Calculated properties

1. intermetallic Nb$_5$Mo (space group P4/mmm): r2SCAN+rVV10 near-Fermi-level density of states (DOS, window half-width ≈ 0.4 eV) 1.151 states/eV per atom
2. intermetallic MnFeCo$_2$Ni$_4$ (space group C2/m), Re substituting for Mn, substitution level 1/4: PBEsol substitutional energy 0.13 eV
3. bismuth tantalum oxide (BiTaO$_4$) (space group Pnc2), neutral vacant O site (3-fold site), 24-site supercell: HISS (remark: doubtful) theoretical largest spacing between adjacent energy levels near the Fermi level 2.385 eV [experiment: undoped BiTaO4 (P-1): band gap 3.06 eV (powder, UV-vis diffuse reflectance)]
4. lanthanum yttrium oxide (La$_3$YO$_6$) (space group R$\bar{3}$), Ti substituting for Y (site 1 of 2), substitution level 1/4: r2SCAN total spin moment m$_s$ of the cell 1 μB, largest local magnetic moment (spin contribution) 0.671 μB
5. ZrMo4, (100) film, about 7 Å thick ({210} on the underlying cubic axes), with W for the outermost Mo: PBEsol near-Fermi-level density of states (DOS, window half-width ≈ 0.2 eV) 0.889 states/eV per atom
6. InAl2P3 (space group P3m1), Ge substituting for Al (site 4 of 4), 1 in 16: MACE-MPA-0 (machine-learned potential) substitutional energy 1.65 eV
7. SrAc2S2H4 (space group I4/mmm): r2SCAN+SOC hole effective mass (harmonic mean over directions) 0.487 mₑ
8. intermetallic La$_2$PtPd$_2$ (space group Immm), (001) facet, film 12.1 angstroms in thickness: HSE06 E$_{vac}$ − E$_F$ 2.28 eV
9. Ag$_3$Cl$_4$F$_2$ (space group Imm2): LDA near-Fermi-level density of states (DOS, window half-width ≈ 0.4 eV) 0.643 states/eV per atom
10. hafnium nickel phosphide (HfNiP) (space group Pnma), (010) facet, film 3.7 angstroms in thickness: TM (remark: doubtful: it includes the strain energy of another functional's geometry) surface formation energy 2.50 J m-2
11. intermetallic TaIr$_3$ (space group R$\bar{3}$m), (0001) facet, film 11.1 angstroms in thickness: MS1 near-Fermi-level density of states (DOS, window half-width ≈ 0.2 eV) 0.683 states/eV per atom
12. copper manganese germanide (CuMn$_2$Ge$_2$) (space group P2/c): LDA near-Fermi-level density of states (DOS, window half-width ≈ 0.4 eV) 0.566 states/eV per atom, spin polarisation near the Fermi level -3.53 %, largest local magnetic moment (spin contribution) 2.194 μB
13. Ta5WC6 (space group C2/m): r2SCAN lattice parameter a 10.42 Å, lattice parameter b 3.142 Å, lattice constant c 8.896 Å
14. gold tin antimonide (Au$_5$Sn$_2$Sb$_2$) (space group C2/m): PBEsol formation energy per atom -0.03 eV atom⁻¹
15. Hf3ZrN2 (space group P-3m1): WC near-Fermi-level density of states (DOS, window half-width ≈ 0.4 eV) 0.678 states/eV per atom
16. intermetallic Pd$_3$Au$_2$In$_3$ (space group P6$_3$/mcm), Hg substituting for Au, substitution level 1/8: r2SCAN near-Fermi-level density of states (DOS, window half-width ≈ 0.4 eV) 0.405 states/eV per atom